Computed values

r2SCAN meta-GGA run on rhombohedral La3Pt2 (R-3) finished: volume = 27.9 Å³ per atom
r2SCAN meta-GGA run on FeCo6Ga5 (P-3m1) finished: volume = 11.6 Å³ per atom
r²SCAN+rVV10 run on orthorhombic La2Pb5 (Cmmm) finished: volume = 30.0 Å³ per atom
r2SCAN meta-GGA run on monoclinic LuMoO4 (P2/c) finished: volume = 11.7 Å³ per atom
PBE0 run on trigonal Sr3Mg8Sc(PO4)8 (P3) finished: volume = 13.6 Å³ per atom
r²SCAN+U run on La4MgMo2O12 (P-1) finished: volume = 12.6 Å³ per atom
r²SCAN+rVV10 run on monoclinic NbAl31Bi16Sb16 (C2) finished: volume = 30.6 Å³ per atom
r²SCAN+rVV10 run on monoclinic GeCl2F2 (C2/c) finished: volume = 22.0 Å³ per atom
r2SCAN meta-GGA run on tetragonal Hf6CN2 (P4_2/mnm) finished: volume = 15.7 Å³ per atom
r²SCAN+rVV10 run on rhombohedral B2CS (R3m) finished: volume = 11.0 Å³ per atom
r2SCAN meta-GGA run on A15 Nb3Sb finished: volume = 18.4 Å³ per atom; vs experimental value: volume = 18.19 Å³/atom (diffraction)
r²SCAN+rVV10 run on Zn2SnO4 (R-3) finished: volume = 12.8 Å³ per atom
r2SCAN meta-GGA run on hexagonal ScPdGe (P-62m) finished: volume = 17.1 Å³ per atom
HSE06 hybrid DFT run on tetragonal CaAg2O4 (I4_1/a) finished: volume = 12.7 Å³ per atom
r²SCAN+D4 run on rhombohedral Bi4SeS2 (R-3m) finished: volume = 29.4 Å³ per atom
r2SCAN meta-GGA run on tetragonal SrMg8Ga4 (I4/mmm) finished: volume = 21.3 Å³ per atom
r2SCAN meta-GGA run on rhombohedral Sc3Zr2N4 (R-3m) finished: volume = 13.2 Å³ per atom
r2SCAN meta-GGA run on tetragonal La5N4 (I4/m) finished: volume = 20.7 Å³ per atom
r²SCAN+rVV10 run on monoclinic La3Nd2Sn4 (P2_1/c) finished: volume = 32.1 Å³ per atom
r2SCAN meta-GGA run on cubic MnNb31N32 (Pm-3m) finished: volume = 10.7 Å³ per atom
r²SCAN+rVV10 run on hexagonal CsTaS3 (P6_3mc) finished: volume = 27.5 Å³ per atom
r2SCAN meta-GGA run on Sc4MgAg3 (Pmmm) finished: volume = 20.6 Å³ per atom
r2SCAN meta-GGA run on rhombohedral ThHfN2 (R-3m) finished: volume = 14.1 Å³ per atom
r²SCAN+rVV10 run on orthorhombic Rb2HgSe2 (Pbam) finished: volume = 35.4 Å³ per atom
r2SCAN meta-GGA run on orthorhombic ScCo2GeC (Cmcm) finished: volume = 12.5 Å³ per atom
r2SCAN meta-GGA run on BaSeF6 (P1) finished: volume = 15.0 Å³ per atom
r2SCAN meta-GGA run on cubic LuZrRu2 (Fm-3m) finished: volume = 17.6 Å³ per atom
r2SCAN meta-GGA run on cubic Zr7NbPd16Ga8 (Fm-3m) finished: volume = 16.4 Å³ per atom
r2SCAN meta-GGA run on Co2Ni6Cu3 (R-3m) finished: volume = 10.8 Å³ per atom
r2SCAN meta-GGA run on tetragonal Ta4NiB (P4/mcc) finished: volume = 14.5 Å³ per atom
r2SCAN meta-GGA run on orthorhombic YW15C16 (Fmm2) finished: volume = 10.7 Å³ per atom
r2SCAN meta-GGA run on monoclinic Nb2CuSi2 (C2/m) finished: volume = 14.5 Å³ per atom